Formula & Symmetry & System & lab value & Theory & Remark & Result \\
\hline
SiGe & P3m1, no. 156 & Ge_Si (q = 0) center (site 4 of 4), 32-atom cell & - & PBEsol & - & theoretical E_LUMO − E_HOMO 0.147 eV \\
delta-TiH2 & Fm-3m & Sn substituting for Ti, 1 in 16 & - & PET-OMat-S (machine-learned potential) & - & energy of substitution 3.81 eV \\
Ta2Nb2PN3 & C2, no. 5 & - & - & PBE & - & theoretical band-gap energy 0.00 eV \\
marcasite CrSb2 & - & (010) surface, 10.1 Å film & - & LDA & doubtful: it includes the strain energy of another functional's geometry & γ_surf 1.20 J m-2 \\
hexagonal ZnTe & P6_3mc, no. 186 & (10-10) surface, 7.4 Å film & ZnTe (P63mc): band gap 2.3 eV (nanostructure, micro-photoluminescence of single nanowires at room temperature) & HSE06@PBE & - & theoretical band-gap energy 2.63 eV \\
In2TeSe & Pmn2_1, no. 31 & - & - & r2SCAN+D3(BJ) & - & hole effective mass m_h* harmonically averaged over directions 0.201 mₑ \\
Hg2SeTe & Pmc2_1, no. 26 & (110) surface, 3.9 Å film & - & PBEsol & - & average nearest-neighbor distance 2.636 Å; film thickness measured between the outermost atomic centers 2.197 Å; shortest interatomic distance 2.587 Å \\
HfSn3Te4S4 & - & 2D form & - & optB88-vdW & doubtful: it includes the strain energy of another functional's geometry & ΔE_mix vs. isostructural 2D HfSn3S8 and 2D HfSn3Te8 -4.081 meV atom⁻¹ \\
In2PAs & P-4m2, no. 115 & Pb_In center, 6.25% Pb & - & PBEsol & - & length of lattice vector a 4.249 Å; lattice constant c 6.012 Å; average bond length at the dopant site (4 nearest neighbors) 2.729 Å; change in cell volume per atom 1.556 % \\
Ge2Sc3BiSe4Te4 & Pmm2, no. 25 & - & - & PBE & - & ΔE_f -0.75 eV atom⁻¹ \\
PtCu2 & I4/mmm, no. 139 & (100) surface, 5.5 Å film & - & rev-vdW-DF2 & doubtful: it includes the strain energy of another functional's geometry & γ_surf 1.94 J m-2 \\
TeSe & C2, no. 5 & H_i (q = 0) center, 36-atom cell & - & PBE & - & largest atomic shift in the host crystal 0.332 Å \\
AlNbO4 & Pnc2, no. 30 & - & - & PBE & doubtful: it includes the strain energy of another functional's geometry & ΔE_f -2.76 eV atom⁻¹ \\
W2MoSi6 & Fmmm, no. 69 & (010) surface, 15.7 Å film & - & r²SCAN & doubtful: it includes the strain energy of another functional's geometry & γ_surf 2.59 J m-2 \\
half-Heusler NiMnSb & F-43m, no. 216 & (110) surface, 10.3 Å film & - & PBEsol & - & work function 4.52 eV \\
hcp Na & - & (0001) surface, 6.2 Å film & Na (bcc, Im-3m): mean surface energy 0.273 J/m² (polycrystal, ultrasonic measurement) & EAM (force field) & - & γ_surf 0.13 J m-2 \\
L12 Fe3Pd & Pm-3m, no. 221 & - & - & PBEsol & - & electronic DOS in a window of about ±0.2 eV centered on the Fermi energy 1.149 states/eV per atom; avg. Fermi velocity v_F 3.049 10⁵ m/s; electron spin polarization in an energy window around E_F -72.21 %; highest spin moment of any atom 2.777 Bohr magnetons \\
HfTiO4 & P2_12_12, no. 18 & Ga_Ti center, 1 in 4 & - & optB88-vdW & doubtful: it includes the strain energy of another functional's geometry & energy of substitution 6.00 eV \\
Hf2ScN3 & Immm & - & - & r²SCAN & - & electronic DOS in a window of about ±0.4 eV centered on the Fermi energy 0.235 states/eV per atom \\
PtPdSi2 & Pmc2_1, no. 26 & (010) surface, 17.8 Å film & - & PBE & - & electronic DOS in a window of about ±0.2 eV centered on the Fermi energy 0.420 states/eV per atom \\
Sb2Se3 & - & v_Se (q = 0) center (3-fold site) in a sheet, 35-atom cell & - & PBEsol & - & IP 4.98 eV \\
Co5AgPd & P2_1/m, no. 11 & - & - & EAM (force field) & - & polycrystalline shear wave velocity 2.427 km/s; Debye temperature from elastic wave velocities 348.0 K \\
CdPbO2 & P2_1/m, no. 11 & (010) surface, 4.0 Å film & - & PBEsol & - & electron affinity (EA) 2.85 eV \\
GeSb2Te4 & R3m, no. 160 & 2D form, 1 layer & - & rev-vdW-DF2 & - & ΔE_f -0.06 eV atom⁻¹ \\